[r2SCAN] AuRh5Hf2 in #55: volume = 15.4 Å³ per atom
[r²SCAN+U] TlPuWO6 in Imma: volume = 17.0 Å³ per atom
[r2SCAN] NaCuTiO3 in Pnma: volume = 12.3 Å³ per atom
[r2SCAN] Pd5Cu4Ag in P4/mmm: volume = 13.8 Å³ per atom
[r²SCAN+U] CeLiKBr5 in #15: volume = 36.2 Å³ per atom
[r²SCAN+U] CsBaMoF6 in Imma: volume = 20.2 Å³ per atom
[r²SCAN+rVV10] AuF in Pnma: volume = 14.6 Å³ per atom
[r2SCAN] InRh5Sr2B2 in #127: volume = 15.6 Å³ per atom
[r2SCAN] GaCa2NaF8 in #65: volume = 14.1 Å³ per atom
[r2SCAN] IrCr4Mo in #216: volume = 12.5 Å³ per atom
[r2SCAN] Ru5Zr2GeSi2 in #127: volume = 14.9 Å³ per atom
[r2SCAN] Ag5Mg in #65: volume = 17.4 Å³ per atom
[r2SCAN] PdCu in R-3m: volume = 13.4 Å³ per atom; vs measured: PdCu (Pm-3m): volume = 13.34 Å³/atom (diffraction)
[r²SCAN+rVV10] SnGeSb2 in #166: volume = 26.0 Å³ per atom
[r²SCAN+rVV10] C12H18Au2CuN6 in #4: volume = 10.4 Å³ per atom
[r2SCAN] TiAgGa2 in P4/mmm: volume = 15.9 Å³ per atom